Calculations on Ga₂Li₂ScCa (space group P3̄m1) with LDA yield a N(E) within ~0.2 eV of E_F of 0.627 states/eV per atom. Calculations on Ga₂Na₅ (space group R3̄m) with r2SCAN yield a cell volume per atom of 25.4 Å³ per atom. With r²SCAN+rVV10, we obtain for InVSbF₆ (space group P3) a lowest ω_opt(Γ) (< 0 if imaginary) of 77.35 cm⁻¹. Calculations on Ga₂InB₂As₅ (space group R3m) with r2SCAN yield a cell volume per atom of 20.1 Å³ per atom. With BEEF-vdW, we obtain for AuKRbAs (space group P2₁/m) a cell volume per atom of 33.7 Å³ per atom. Calculations on ZrO₂ (space group C2/m) with RS-DDH yield a calculated lowest direct bandgap of 7.082 eV. When ZrO2 (monoclinic, P21/c) is measured, the smallest direct gap is 5.3 eV (electron energy loss spectroscopy). With ωB97X, we obtain for Al₂SrTe₄ (space group I422) a calculated lowest direct bandgap of 6.606 eV. Calculations on HfLi₂Br₂I₄ (space group C2/m) with HSE06 yield a cell volume per atom of 38.7 Å³ per atom. Calculations on W₂Nb (space group C2/m) with HSE06 (remark: without LO-TO splitting) yield a highest-frequency Γ mode without LO–TO splitting of 266 cm⁻¹. With PBEsol, we obtain for MgHf2Ti (space group P4/mmm) a N(E) within ~0.2 eV of E_F of 0.919 states/eV per atom and an average Fermi velocity of 2.772 10⁵ m/s. Calculations on Ge₂ZrTiO₈ (space group Cmm2) with DD-RSH-CAM yield a calculated lowest direct bandgap of 4.976 eV. Calculations on paratellurite (TeO₂) with r²SCAN+rVV10 yield a calculated lowest direct bandgap of 3.514 eV. As measured, it has a smallest direct gap of 3.79 eV (alpha-TeO2 (paratellurite), powder, diffuse reflectance spectroscopy). With GAM, we obtain for Sn₃ZrS₈ (space group R3̄m) a cell volume per atom of 24.8 Å³ per atom. With HSE06, we obtain for RhIrHfSc (space group F4̄3m) an enthalpy of formation of -1.16 eV/atom. With HSE06, we obtain for YNaAs₂O₇ (space group C2) (+2% uniaxial deformation along [100], cell otherwise fixed) a calculated energy gap of 5.67 eV. Calculations on Al₂PtLi (space group Fm3̄m) with PBEsol yield an electron-phonon coupling strength λ of 0.296 and a mean free path of electrons at 300 K of 18.37 nm. Calculations on ZnCdMg₂O₄ (space group P4̄m2) ((001) plane strained biaxially by +3%, remaining dimensions unchanged) with r2SCAN yield a mean NN distance of 2.044 Å, a distance from zinc to the closest atom in its first coordination shell of 2.027 Å and a longest Zn–neighbour distance in the first coordination sphere of 2.027 Å. With SOGGA, we obtain for In₂SrBa₂P₄ (space group C2/m) (remark: doubtful: the gap is so narrow that the bands may be inverted) a m_e* of 0.26 m₀. Calculations on GaAuSe₂ (space group I4̄2d) with PBEsol (remark: without LO-TO splitting) yield a highest-frequency Γ mode without LO–TO splitting of 233 cm⁻¹. Calculations on RhAgK₂F₆ (space group Fm3̄m) with r²SCAN+D3(BJ) yield an enthalpy of formation of -2.24 eV/atom. Calculations on CaTi2O4 (space group Cmcm) with GFN1-xTB (tight binding) yield a calculated energy gap of 0.00 eV. With LDA, we obtain for antiperovskite Mg₃NSb a cell volume per atom of 15.8 Å³ per atom. With r²SCAN+SOC, we obtain for FeLaGe (space group I4₁md) (remark: not the ground state) a calculated energy gap of 0.00 eV. Calculations on BaSr3Zn2 (space group P4mm) with SCAN yield a N(E) within ~0.2 eV of E_F of 0.828 states/eV per atom. With MACE-MPA-0 (machine-learned potential), we obtain for Au₃Nb (space group P4/nmm) (remark: doubtful: the cell is unstable against strain in DFT) a B_0 of 138 GPa. With r²SCAN+rVV10, we obtain for MoO₃-II (space group P2₁/m) (under biaxial strain of +1.5% in the (001) plane) a cell volume per atom of 12.5 Å³ per atom. In the lab, unstrained MoO3 (Pnma) shows a volume of 12.69 Å³/atom (diffraction). Calculations on TlBiF₆ (space group R3̄) (under biaxial strain of -1.2% in the (101̄0) plane) with r2SCAN yield a calculated energy gap of 3.01 eV. Calculations on InLuC₃N₆ (space group R3) with HSE06 yield a cell volume per atom of 14.8 Å³ per atom. With MACE-MPA-0 (machine-learned potential), we obtain for Sc3SeS2 (space group Immm) a B_0 of 88 GPa. Calculations on Ga₂Au₂Ba (space group I4/mmm) with LDA yield a N(E) within ~0.2 eV of E_F of 0.571 states/eV per atom. Calculations on ilmenite-type MgGeO3 (space group R-3) with HSE06+BSE yield a refractive index at 589 nm including excitonic effects of 1.922. In the lab, MgGeO3 (phase not stated) shows a refractive index of 1.741 (at 589 nm, least principal value). Calculations on SrGe₂ (space group I4₁/amd) with PBEsol yield a cell volume per atom of 24.8 Å³ per atom. When SrGe2 (P-3m1) is measured, the volume is 25.11 Å³/atom (diffraction).